Calculated properties

Rb3PTe4 [I-43m]; SevenNet-l3i5 (machine-learned potential) (remark: without LO-TO splitting); highest zone-center phonon: 312 cm-1
tin monosulfide [P3m1]; r2SCAN+rVV10; volume: 27.7 Å³/atom [measured: SnS (Pnma): volume 24.31 Å³/atom (diffraction)]
AlPt [P4/mmm]; HSE06; volume: 14.4 Å³/atom
Ca2CdC3N6 [C2/m]; AM05; energy of mixing from CdCN2 and CaCN2 in the R-3m structure: 0.132 meV/atom
ordered Cd0.4Hg0.6S0.2Te0.8 [R3m]; PET-MAD-S 1.6+D3(BJ) (machine-learned potential); bulk modulus: 44 GPa
ordered Y2Al0.5Ga0.5Si2 [C2/m]; WC; density of states within about 0.4 eV of the Fermi level: 0.486 states/eV per atom
B-type scandia, -0.75% uniaxial strain along [001]; r2SCAN; lowest optical phonon at the zone centre (negative if imaginary): 121.6 cm⁻¹; mean electronic relative permittivity: 4.628; long-wavelength refractive index (mean over directions): 2.151 [measured: unstrained Sc2O3 (Ia-3): electronic permittivity 4 (from n squared), refractive index 1.91]
CsH2N [Cm], +1% biaxial strain in the (100) plane; r2SCAN; energy relative to the unstrained cell: 0.250 meV/atom; mean in-plane stress, positive in tension: 0.209 GPa
Sr2Y2AgAuSe6 [Amm2]; r2SCAN+SOC; volume: 25.6 Å³/atom
NiAu2Zn intermetallic [P4/mmm]; LAK; density of states within about 0.2 eV of the Fermi level: 0.272 states/eV per atom; mean Fermi velocity: 5.870 10⁵ m/s
TaMn4Ru [F-43m]; HSE06; density of states within about 0.2 eV of the Fermi level: 0.465 states/eV per atom
YScIn2N4 [P4mm], +2% biaxial strain in the (001) plane, other dimensions held; SevenNet-l3i5+D3(BJ) (machine-learned potential); energy relative to the unstrained cell: 12.14 meV/atom; mean in-plane stress, positive in tension: 7.100 GPa
CaLa2Ni2 [P2/m]; r2SCAN; density of states within about 0.4 eV of the Fermi level: 0.832 states/eV per atom
BaMgTeSe [Pm]; r2SCAN; volume: 31.4 Å³/atom
NbAu3 intermetallic [P63/mmc], on the lattice of NbPd3; WC; density of states within about 0.2 eV of the Fermi level: 1.088 states/eV per atom
Hg3Al3Sb3SO2 [Cm]; r2SCAN+D3(BJ); electron effective mass: 0.25 m_e